HSE06 gives rhombohedral ordered Ti$_{0.5}$Zr$_{0.5}$C (R$\bar{3}$m, No. 166) (remark: without LO-TO splitting) a highest-frequency Γ mode without LO–TO splitting of 714 cm^-1. PET-OMAD-S (machine-learned potential) predicts that trigonal Mg$_5$HgO$_6$ (P$\bar{3}$m1, No. 164) (remark: without LO-TO splitting) has a highest-frequency Γ mode without LO–TO splitting of 626 cm^-1. PBEsol+SOC gives Y2Ge2O7 (C2/m) (+2% biaxial strain in the (001) plane) (remark: without LO-TO splitting) a highest-frequency Γ mode without LO–TO splitting of 912 cm^-1. PBEsol predicts that tetragonal ordered Hf$_{0.5}$Zr$_{0.5}$Ge (P4/mmm, No. 123) (remark: without LO-TO splitting) has a highest-frequency Γ mode without LO–TO splitting of 255 cm^-1. r²SCAN predicts that 8H-SiC (P63mc) (at 2.5 GPa) (remark: without LO-TO splitting) has a highest-frequency Γ mode without LO–TO splitting of 975 cm^-1. When SiC (3-layer polytype, F-43m) at ambient pressure is measured, the highest zone-centre phonon is 795 cm⁻¹ (Raman). PET-OMat-S (machine-learned potential) gives trigonal ordered RuSi$_{0.5}$Ge$_{1.5}$ (P3m1, No. 156) (remark: without LO-TO splitting) a highest-frequency Γ mode without LO–TO splitting of 288 cm^-1. rVV10 gives 1T-hafnium diselenide (+1.6% uniaxial strain along [1-100], other dimensions held) (remark: without LO-TO splitting) a highest-frequency Γ mode without LO–TO splitting of 202 cm^-1. rVV10 gives BiSBr (P21/m) (-1.6% biaxial strain in the (100) plane) (remark: without LO-TO splitting) a highest-frequency Γ mode without LO–TO splitting of 251 cm^-1. When unstrained BiSBr (Pnma) is measured, the highest zone-centre phonon is 286.7 cm⁻¹ (Raman spectroscopy). PBEsol predicts that orthorhombic NbAsS (Immm, No. 71) (-1.5% uniaxial strain along [001]) (remark: without LO-TO splitting) has a highest-frequency Γ mode without LO–TO splitting of 323 cm^-1. HSE06 gives cubic Ni$_3$SnN (Pm$\bar{3}$m, No. 221) (remark: without LO-TO splitting) a highest-frequency Γ mode without LO–TO splitting of 550 cm^-1. r²SCAN gives tetragonal InGeGaTe$_3$ (I4mm, No. 107) (+1% biaxial strain in the (100) plane) (remark: without LO-TO splitting) a highest-frequency Γ mode without LO–TO splitting of 158 cm^-1. HSE06 gives cubic Ni$_6$In$_2$C (Fm$\bar{3}$m, No. 225) (remark: without LO-TO splitting) a highest-frequency Γ mode without LO–TO splitting of 613 cm^-1. r²SCAN predicts that Sc3LiAl2 (P4/mmm) (remark: without LO-TO splitting) has a highest-frequency Γ mode without LO–TO splitting of 344 cm^-1. HISS gives VRh3 (Pm-3m) (-1.2% uniaxial strain along [001]) (remark: without LO-TO splitting) a highest-frequency Γ mode without LO–TO splitting of 266 cm^-1. r²SCAN predicts that tetragonal BaLaS$_2$F (P4/nmm, No. 129) (-0.5% biaxial strain in the (100) plane) (remark: without LO-TO splitting) has a highest-frequency Γ mode without LO–TO splitting of 373 cm^-1. r²SCAN predicts that orthorhombic MnCoPtNi (Pmmm, No. 47) (+0.75% biaxial strain in the (001) plane) (remark: without LO-TO splitting) has a highest-frequency Γ mode without LO–TO splitting of 264 cm^-1.